Calculated properties

When ordered LiAl₀.₂₅Ga₀.₇₅Se₂ [I4̄m2, tetragonal] is calculated with DFT (PBEsol), the electron effective mass is 0.17 electron masses.

We ran r2SCAN meta-GGA on Mg4SiGeO8 [F-43m] and found that its electron effective mass is 0.38 electron masses.

When silver mercury gallium selenide (AgHg₂GaSe₄) [I4̄2m, tetragonal] is calculated with HSE06 hybrid DFT, the electron effective mass is 0.05 electron masses.

We ran DFT (PBEsol) on SrZnO2 [R-3m] and found that its electron effective mass is 0.52 electron masses.

We ran r2SCAN meta-GGA on potassium thallium iodide (KTlI₂) [C2/m, monoclinic] and found that its electron effective mass is 0.43 electron masses.

We ran r2SCAN+D3(BJ) on barium silver fluoride (BaAg₂F₁₂) [P4̄m2, tetragonal] and found that its electron effective mass is 0.91 electron masses.

When a 2D sheet of 4H-cadmium bromide (2 monolayers) is calculated with mTASK, the electron effective mass is 0.50 electron masses.

When Cs4CuAg3O4 [Fmm2] is calculated with r2SCAN+D3(BJ), the electron effective mass is 0.40 electron masses.

We ran DFT (PBEsol) on cesium silver gold bromide (Cs₈AgAuBr₆) [Immm, orthorhombic] and found that its electron effective mass is 0.58 electron masses.

We ran DFT (PBEsol) on ordered K₀.₅Na₀.₅LaSn₂O₆ [I4/mmm, tetragonal] and found that its electron effective mass is 0.21 electron masses.

When a 2D sheet of boron monoselenide [Fmm2, orthorhombic] (1 layer thick) is calculated with r2SCAN+D3(BJ) (remark: doubtful), the electron effective mass is 0.30 electron masses.

We ran DFT (PBEsol) on CsHg₂TlTeSe₃ [P1, triclinic] and found that its electron effective mass is 0.31 electron masses.

We ran vdW-DF2 on ordered YTa₀.₅Nb₀.₅N₂O [C2, monoclinic] and found that its electron effective mass is 0.60 electron masses.

When a 2D sheet of SrO₄Cl₂ [Ccce, orthorhombic] (2 monolayers) is calculated with r2SCAN+D3(BJ), the electron effective mass is 0.71 electron masses.

When strontium calcium aluminum oxide (SrCaAl₂O₅) [Cm, monoclinic] is calculated with r2SCAN meta-GGA, the electron effective mass is 0.49 electron masses.

When InGeS₃ [P3̄1m, trigonal] is calculated with PBEsol+D3(BJ), the electron effective mass is 0.16 electron masses.

When RbLiRhF6 [P312] is calculated with r2SCAN meta-GGA (remark: doubtful), the electron effective mass is 7.31 electron masses.

When ordered Al₀.₆In₀.₄As₀.₄Sb₀.₆ [Cm, monoclinic] is calculated with DFT (PBEsol), the electron effective mass is 0.05 electron masses.

We ran mTASK on a 2D sheet of Pt₃SeS₅ [Cm, monoclinic] (2 monolayers) (remark: doubtful) and found that its electron effective mass is 0.50 electron masses.

When MgHgZnTe3 [Cm] is calculated with HSEsol, the electron effective mass is 0.11 electron masses.

We ran DFT (PBEsol) on YBiO4 [P2/c] and found that its electron effective mass is 0.34 electron masses.

We ran DFT-LDA on ordered Cs₁.₅Rb₀.₅KSb [P3m1, trigonal] (remark: doubtful: the gap is so narrow that the bands may be inverted) and found that its electron effective mass is 0.13 electron masses.

In experiments on Bi2O2Se (I4/mmm), the electron mass is 0.37 m_e (along c). When bismuth oxyselenide [C2/c, monoclinic] is calculated with r2SCAN+D4, the electron effective mass is 0.30 electron masses.

When ordered W₀.₄Mo₀.₆S₁.₈Se₀.₂ [Cm, monoclinic] is calculated with r2SCAN meta-GGA (remark: doubtful), the electron effective mass is 0.67 electron masses.